We ran HSE06 on a tetragonal Sn2Ta(101) slab (#140) (10.8 Å thick) and found that its calculated energy gap is 0.0 eV.
We ran HSE06 on monoclinic Cl4ORuTl (#12) and found that its calculated energy gap is 0.0 eV.
When an orthorhombic CoNbP(010) slab (#62) (5.4 Å thick) is calculated with HISS, the calculated energy gap is 0.0 eV.
We ran r2SCANh on triclinic B4BiK2O12P (#2) and found that its calculated energy gap is 3.3 eV.
When a monoclinic AsCdCs2H(010) slab (#11) (6.7 Å thick) is calculated with r²SCAN, the calculated energy gap is 1.0 eV.
We ran r²SCAN on monoclinic Al3BGa2Sb6 (#8) and found that its calculated energy gap is 0.2 eV.
Experiment gives ZnGeP2 (I-42d) a band gap of 2.1 eV (single crystal, 300 K). When ZnGeP2 (C2) is calculated with MN12-SX, the calculated energy gap is 0.5 eV.
Experiment gives O3Y2 (Ia-3) a band gap of 5.6 eV (approximate value). When monoclinic O3Y2 (#12) is calculated with HSE06, the calculated energy gap is 5.7 eV.
We ran HSE06 on a (001) film of Co5Ni2 (about 11 Å thick ({210} on the underlying cubic axes), with Cu for the outermost Co) and found that its calculated energy gap is 0.0 eV.
We ran r2SCAN0 on cubic Ca4F5H3 (#215) and found that its calculated energy gap is 7.4 eV.
When an orthorhombic CaH4Pt(110) slab (#71) (12.0 Å thick) is calculated with r²SCAN, the calculated energy gap is 2.1 eV.
We ran HSE06 on tetragonal AlPd2Pt (#123) and found that its calculated energy gap is 0.0 eV.
When an orthorhombic CoGeNb(001) slab (#62) (10.6 Å thick) is calculated with HSE03, the calculated energy gap is 0.0 eV.
We ran HSE06 on Mg2PbSnTe4 (P2/m) and found that its calculated energy gap is 0.2 eV.
We ran LDA on tetragonal AlSc2Y (#99) and found that its calculated energy gap is 0.0 eV.
When the (11-20) surface of RbCoBiCl6 (P312) (10.0 Å film) is calculated with HISS, the calculated energy gap is 4.5 eV.
We ran r²SCAN on a tetragonal Al4Ge2La2Ni(100) slab (#139) (8.5 Å thick) and found that its calculated energy gap is 0.0 eV.
When an orthorhombic BiClF2(001) slab (#63) (14.3 Å thick) is calculated with r²SCAN, the calculated energy gap is 3.9 eV.
We ran r²SCAN on the (110) surface of Rb3BAs2 (C2/c) (13.0 Å film) and found that its calculated energy gap is 1.6 eV.
When a tetragonal ordered Cd0.5Zn0.5S(100) slab (#115) (17.7 Å thick) is calculated with GGA-PBEsol, the calculated energy gap is 1.6 eV.
When a trigonal B3InN4(11-20) slab (#156) (6.9 Å thick) is calculated with HSE06, the calculated energy gap is 1.2 eV.
Measurements on bulk AlP (F-43m) find a band gap of 2.5 eV. We ran WC on a tetragonal AlP(001) slab (#136) (11.7 Å thick) and found that its calculated energy gap is 1.8 eV.
We ran r²SCAN on orthorhombic Au2Se4SnSr (#23) and found that its calculated energy gap is 1.2 eV.
When orthorhombic AgAlCu2 (#59) is calculated with HSE06, the calculated energy gap is 0.0 eV.